Simulation summary

At the r2SCAN+SOC level, the (10-10) surface of PdAu3Cu2In3 [P-62m] (6.6 Å film) shows a D(E) averaged from about 0.2 eV below to about 0.2 eV above E_F of 0.391 states/eV per atom.

At the PBEsol+D3 level, Sr2NaKBr6 [#146] shows a ΔH_f of -2.31 eV per atom.

According to r2SCAN, Nb8Ge (1 0 0) [#69] (film thickness 9.2 Å) has a D(E) averaged from about 0.2 eV below to about 0.2 eV above E_F of 1.056 states/eV per atom.

According to PBEsol, Zn substituting for Hg in Cu2HgSiS4 [Pmn21] (1 in 4) has a ΔE_sub of -1.14 eV.

At the r2SCAN level, TiCsO6I [#5] shows a cell volume per atom of 17.5 A^3/atom.

According to r2SCAN+rVV10, a Sb-for-In substitution (Sb_In) in chalcopyrite InAgTe2 (1 of 10 replaced) has a ΔE_sub of 1.81 eV.

According to PBEsol, a (10-10) film of Ni2Zn2Ge (about 14 Å thick (on the ordered crystal's own axes), with Co for the outermost Ni) has a workfunction of 4.45 eV.

According to PET-MAD-S 1.6 (machine-learned potential), Al3Rh7 [#12] has a B_0 of 210 GPa.

According to PBEsol, Li3UO4 [I4/mmm] has a lattice parameter along the a axis of 4.442 Å and a c of 8.377 Å.

At the HSE06 level, a neutral Ta antisite on the Zr site (Ta_Zr) in a sheet of TaZr2S6 (27-atom host supercell, chemical potentials taken from the elemental phases) (remark: doubtful: it includes the strain energy of another functional's geometry) shows a ΔE_f of 1.62 eV.

According to SevenNet-0 (machine-learned potential), NaBGeO4 (1 0 0) [#82] (film thickness 4.8 Å) has an E_surf of 0.45 J/m².

When ZrSe2 (P-3m1) is measured, the electron affinity is 5.02 eV ((001) face, photoemission threshold minus known band gap). At the HSE12 level, a sheet of ZrSe2 [P63mc] (3 layers) (remark: doubtful) shows an E_vac − E_CBM of 5.02 eV.

According to LDA, Cs2Cu2Cd2SeS3 [Cm] has a cell volume per atom of 25.6 A^3/atom.

At the LDA level, VSe2 [#194] shows a net spin moment of 0.14 μ_B/atom.

At the PBEsol level, a film with its surfaces parallel to the (001) planes of CuNi (film thickness ca. 8 Å, Miller–Bravais indices {10-11} in the hexagonal parent, Co substitution at the outermost Cu positions) (remark: doubtful: the cells may differ in a second way, such as a distortion that only some of them made, so their differences needn't come from the stated change) shows a mean nearest-neighbour distance of 2.418 Å, a distance between the outermost atomic planes of 5.917 Å and a distance from a substituent to the closest unsubstituted atom of the slab of 2.381 Å.

At the HSE12s level, Ag4Au3 (0 1 0) [#71] (film thickness 6.1 Å) shows a theoretical E_g of 0.00 eV.

According to HISS, Al3InAs3Sb (0 1 0) [#8] (film thickness 8.3 Å) has a theoretical minimum direct band gap of 2.228 eV.

At the PBEsol level, Mn2Co3NiAu2N [Fmm2] shows a mass density of 12.00 g cm⁻³, a mean nearest-neighbour distance of 2.077 Å, a lattice parameter along the a axis of 7.378 Å, a b of 7.471 Å, a c of 7.562 Å and a mean nearest-neighbour (NN) separation for nickel of 1.959 Å.

According to MACE-MPA-0 (machine-learned potential), Ga2Ru2La2C (1 0 0) [#12] (film thickness 12.9 Å) has an E_surf of 1.51 J/m².

At the HSE06 level, ordered Cd0.5Zn0.5S (1 0 0) [#31] (film thickness 3.9 Å) shows an E_vac − E_CBM of 3.18 eV.

According to HSE06, ordered In0.5Al0.5N (0 1 0) [#33] (film thickness 10.0 Å) has an ionization potential of 6.19 eV.

At the HISS level, the (100) surface of CrSnO4 [I-4m2] (5.7 Å film) shows a net spin moment of 0.33 μ_B/atom.

At the PBEsol+D3(BJ) level, Al substituting for Sn in La4Sn3 [I-43d] (1 in 12) (remark: doubtful: it includes the strain energy of another functional's geometry) shows a ΔE_sub of 1.86 eV.

According to HSE06, ZnSnMg2O4 [#6] has a ΔH_f of -1.90 eV per atom.